DFT results

Calculations on Mo5B2Si [I4/mcm] (biaxially strained by -2.4% in the (001) plane) with r²SCAN+SOC yield a calculated energy gap of 0.0 eV. When unstrained Mo5B2Si (I4/mcm) is measured, the band gap is 0 eV (a metal, no gap).
Calculations on ScInN2 [P4/mmm] with SevenNet-0 (machine-learned potential) (remark: without LO-TO splitting) yield a highest-frequency Γ mode without LO–TO splitting of 445 cm^-1.
Calculations on AuAlSe2 (gold aluminum selenide) [P63/mmc] with HSE06@PBE yield a calculated energy gap of 1.8 eV.
With PBE+D3(BJ), we obtain for SiSSe [P3m1] a calculated density of 3.985 g/cm³, a mean nearest-neighbour distance of 2.375 angstrom, a lattice parameter a of 3.376 angstrom, a lattice constant c of 5.875 angstrom and a mean distance between the silicon site and the 6 closest atoms of 2.389 angstrom. As measured, SiSSe (phase not stated) has a density of 2.67 g/cm³ (orthorhombic, shock-synthesised, X-ray density).
With DFT-r2SCAN, we obtain for anatase hafnium oxide (biaxially strained by +1% in the (001) plane) a strain energy of 2.545 meV per atom and a ⟨σ∥⟩ (tension positive) of 3.097 GPa.
With DFT-PBE, we obtain for Ni3Pt [Fm-3m] a calculated energy gap of 0.0 eV.
With WC, we obtain for Ba2HfPbO6 [P4/mmm] (remark: doubtful) a directional harmonic mean hole mass ⟨1/mh*⟩⁻¹ of 1.171 m0.
Calculations on ordered Sn0.75Si0.25 [P3m1] (under uniaxial strain of -1.5% in the [0001] direction) with PET-OMat-S (machine-learned potential) yield a strain energy of 1.828 meV per atom and a uniaxial stress (tension positive) of -1.218 GPa.
With DFT-r2SCAN, we obtain for ordered Mo0.5W0.5Se3 [P4mm] (remark: doubtful) a D(E) averaged from about 0.2 eV below to about 0.2 eV above EF of 0.293 states/eV per atom.
Calculations on NiAs-type molybdenum mononitride [P63/mmc] (biaxially strained by +0.75% in the (0001) plane) with DFT-PBEsol yield a D(E) averaged from about 0.2 eV below to about 0.2 eV above EF of 0.458 states/eV per atom, an average electron speed at the Fermi level of 7.012 10⁵ m/s, a strain energy of 2.220 meV per atom and a ⟨σ∥⟩ (tension positive) of 5.019 GPa.
With DFT-PBEsol, we obtain for CdZn3S2Te2 [Amm2] (chemically ordered, Imm2) a heat of formation of -0.5 eV per atom.
With HSE06@PBE, we obtain for MgZn4CdO6 (magnesium zinc cadmium oxide) [P3m1] (biaxially strained by +1.6% in the (0001) plane) a calculated energy gap of 1.9 eV.
Calculations on ordered Mg0.5Zn0.5O [P3m1] (at p = 4 GPa) with DFT-PBEsol yield a volume change of -2.814 %.
Calculations on the Mg-Lu-Hf compound Mg6LuHf [P-6m2] with DFT-PBE (remark: doubtful: it includes the strain energy of another functional's geometry) yield a heat of formation of 0.1 eV per atom.
Calculations on a free-standing 2D crystal of ordered HfTe1.5S1.5 (biaxial in-plane strain ε = +3%) with DFT-PBE yield a workfunction of 4.8 eV.
Calculations on B3PSb2 [P3m1] (biaxially strained by -1% in the (0001) plane) with HSE06+D3(BJ) yield a calculated smallest direct gap of 1.813 eV.
With DFT-PBEsol, we obtain for Ga3AlN2P2 [Cmm2] (biaxially strained by +2.4% in the (001) plane) a strain energy of 9.156 meV per atom and a ⟨σ∥⟩ (tension positive) of 3.975 GPa.
With revTPSS, we obtain for VPt2NiSi2 (vanadium platinum nickel silicide) [Pmc21] a D(E) averaged from about 0.4 eV below to about 0.4 eV above EF of 0.596 states/eV per atom, a spin polarisation in the vicinity of the Fermi level of 12.22 % and a largest on-site spin moment of 1.497 μ_B.
Calculations on aluminum hydride (AlH3) [R-3c] (under uniaxial strain of +1% in the [0001] direction) with GW (G0W0 from PBE) yield a calculated energy gap of 4.2 eV. As measured, unstrained AlH3 (R-3c) has an optical gap of 3.72 eV (powder, UV-vis diffuse reflectance absorption edge).
Calculations on the Au-Ni compound AuNi2 [I4/mmm] (spins antiparallel between neighbouring (100) planes) with DFT-PBE yield a total magnetic moment per atom of 0.0 Bohr magnetons per atom.
With DFT-PBE, we obtain for MgB2SnO6 [R-3] (remark: doubtful) a directional harmonic mean hole mass ⟨1/mh*⟩⁻¹ of 2.406 m0.
Calculations on KPbIClBr [Pmmm] with PET-MAD-S 1.6 (machine-learned potential) yield a Voigt–Reuss–Hill shear modulus of 8.05 GPa and a Young's modulus (Voigt–Reuss–Hill average) of 21.27 GPa.
With GW (G0W0 from PBEsol), we obtain for BaSrZrTiO6 [Pmm2] a calculated smallest direct gap of 4.198 eV.
Calculations on B5P3Sb2 [R3m] with WC yield a volume of 14 Å³ per atom.